Simulation summary

We ran HSE06 hybrid DFT on LiCuInAlTeS3 (P1) and found that its average distance between S and its 4 nearest neighbours is 2.399 Å.
When Ti4Ni4In2BiSb (I-4) (-1.5% biaxial (001) strain at constant perpendicular cell length) is calculated with DFT (PBEsol), the frequency of the lowest Γ-point optical mode (negative values denote imaginary frequencies) is 93.16 cm⁻¹.
When NiSe2 (P-3m1) is calculated with vdW-DF-cx, the cell volume per atom is 18.2 Å3/atom. In experiments on NiSe2 (Pa-3), the volume is 17.65 Å³/atom (diffraction).
When Ti2AgAl3 (Cmmm) is calculated with PET-OMat-S (machine-learned potential), the frequency of the lowest Γ-point optical mode (negative values denote imaginary frequencies) is 116.4 cm⁻¹.
When Ca2Cu (I4/mmm) is calculated with SCAN, the formation energy is -0.05 eV/atom.
When CsMgAuS2 (Cmme) is calculated with r2SCAN meta-GGA, the D_calc is 5.068 g cm⁻³, the average nearest-neighbor distance is 2.604 Å, the a-axis lattice constant is 6.409 Å, the lattice parameter b is 14.21 Å, the c-axis lattice parameter is 6.022 Å and the average distance from the S site to its 3 nearest neighbors is 2.432 Å.
When MgCd3S4 (P3m1) is calculated with DFT-LDA (remark: without LO-TO splitting), the highest optical phonon frequency at Γ is 364 cm⁻¹.
We ran HSE06 hybrid DFT on Zr3InC (Pm-3m) and found that its cell volume per atom is 18.8 Å3/atom.
When Fe3CoNi2 (Pmmm) is calculated with PET-OMat-S (machine-learned potential), the frequency of the lowest Γ-point optical mode (negative values denote imaginary frequencies) is 80.04 cm⁻¹.
We ran PET-MAD-S 1.6 (machine-learned potential) on Y2Se3 (C2/c) and found that its frequency of the lowest Γ-point optical mode (negative values denote imaginary frequencies) is 53.51 cm⁻¹, its directionally averaged lattice thermal conductivity κL at 300 K is 2.920 W m-1 K-1 and its mean κ_lat of the monoisotopic crystal at T = 300 K is 2.960 W m-1 K-1.
When CsKSe6At2 (R3) is calculated with DFT (PBEsol) (remark: without LO-TO splitting), the highest optical phonon frequency at Γ is 256 cm⁻¹.
When AlIn4P4Sb (P1) is calculated with DFT (PBEsol), the hole effective mass mh* harmonically averaged over directions is 0.130 m_e, the Voigt–Reuss–Hill shear modulus is 31.62 GPa, the Hill Young's modulus EH is 81.47 GPa, the largest normal-mode wavenumber at the simulation cell's Brillouin-zone center is 407.2 cm⁻¹, the formation energy referenced to the I-4 phases of In5P4Sb and Al5P4Sb is 1.883 meV per atom and the VRH Poisson's ratio is 0.288.
When MgPdCuGa (F-43m) is calculated with rVV10+SOC, the cell volume per atom is 15.1 Å3/atom.
When HfZrCo2Zn (Imm2) (+1.5% strain applied along the [010] axis) is calculated with HSE06 hybrid DFT, the calculated bandgap is 0.00 eV.
When CuAuV2O6 (R3) is calculated with MACE-MPA-0 (machine-learned potential) (remark: doubtful: the cell and its end members may not have kept one structure), the formation energy referenced to the R-3 phases of CuVO3 and AuVO3 is 21.91 meV per atom.
We ran r2SCAN meta-GGA on YSc2GaN4 (R3m) and found that its calculated min. direct gap is 1.863 eV.
When Fe2PtPd (P4/mmm) ((001) plane strained biaxially by +1.6%) is calculated with HSE06 hybrid DFT, the frequency of the lowest Γ-point optical mode (negative values denote imaginary frequencies) is 117.0 cm⁻¹.
When CsK3Au2Sb2 (Pm) (on the lattice of CsK3Au2As2) is calculated with r2SCAN meta-GGA, the calculated bandgap is 1.22 eV.
When zinc-blende CdTe ((110) plane strained biaxially by +2%) is calculated with r2SCAN meta-GGA, the D_calc is 5.529 g cm⁻³, the average nearest-neighbor distance is 2.853 Å, the shortest Te–neighbor distance in the first coordination shell is 2.853 Å, the d_max from Te to its first coordination shell is 2.870 Å and the out-of-plane strain normal to (110) is -1.730 %. When unstrained CdTe (F-43m) is measured, the density is 5.85 g/cm³ (300 K).
We ran r²SCAN+rVV10 on Y2LuAlO (P4/mmm) (under 15 GPa) and found that its cell volume per atom is 17.9 Å3/atom.
When GaVO4 (Cmcm) is calculated with r2SCAN meta-GGA, the hole effective mass mh* harmonically averaged over directions is 1.797 m_e, the Voigt–Reuss–Hill shear modulus is 63.10 GPa, the Hill Young's modulus EH is 159.3 GPa, the VRH Poisson's ratio is 0.263 and the polycrystalline longitudinal sound velocity is 6.649 km s⁻¹.
When hexagonal Sb2Te (P-3m1) is calculated with r²SCAN+D3(BJ), the near-Fermi-level density of states (DOS, window half-width ≈ 0.2 eV) is 0.071 states/eV per atom.
When MgPdTe (F-43m) is calculated with DFT (PBEsol), the bulk modulus K is 86 GPa.
When Y2Sc2AlN5 (R-3m) is calculated with r2SCAN meta-GGA, the conduction-band effective mass is 0.28 m_e.
We ran DFT (PBEsol) on Pd9AlIn2 (Immm) ((001) plane strained biaxially by +0.8%) and found that its near-Fermi-level density of states (DOS, window half-width ≈ 0.4 eV) is 0.575 states/eV per atom, its strain energy is 1.131 meV per atom and its direction-averaged in-plane stress σip (positive for tension) is 1.397 GPa.
We ran r2SCAN meta-GGA on La2YFe3Si6 (C2/m) (applied [100]–[010] shear of +3.38%) (remark: without LO-TO splitting) and found that its highest optical phonon frequency at Γ is 403 cm⁻¹.
We ran DSH on Hg2SiTe4 (I-42m) and found that its calculated min. direct gap is 1.533 eV.
We ran MACE-MPA-0 (machine-learned potential) on Ce4Mn4SiGe3 (I4mm) (under 5 GPa) and found that its cell volume per atom is 18.1 Å3/atom.
When Sr3VAsO8 (R3m) is calculated with AM05, the calculated min. direct gap is 3.933 eV.
When CsK3Se2 (P-4m2) is calculated with r2SCAN meta-GGA, the frequency of the lowest Γ-point optical mode (negative values denote imaginary frequencies) is 52.53 cm⁻¹, the directionally averaged lattice thermal conductivity κL at 300 K is 0.792 W m-1 K-1, the phonon thermal conductivity κph in the plane normal to c at 300 K is 0.875 W m-1 K-1, the c-axis lattice thermal conductivity at 300 K is 0.625 W m-1 K-1 and the mean κ_lat of the monoisotopic crystal at T = 300 K is 0.793 W m-1 K-1.
When Rb2SCl4IBr (I4mm) is calculated with DFT-LDA (remark: doubtful: it relaxed to a cell whose proportions differ from the given one's by over 8%), the formation energy is -1.39 eV/atom.
When SnS2 (R-3m) ((0001) plane strained biaxially by +1.6%) is calculated with r²SCAN+D3(BJ), the strain energy is 5.749 meV per atom and the direction-averaged in-plane stress σip (positive for tension) is 2.436 GPa.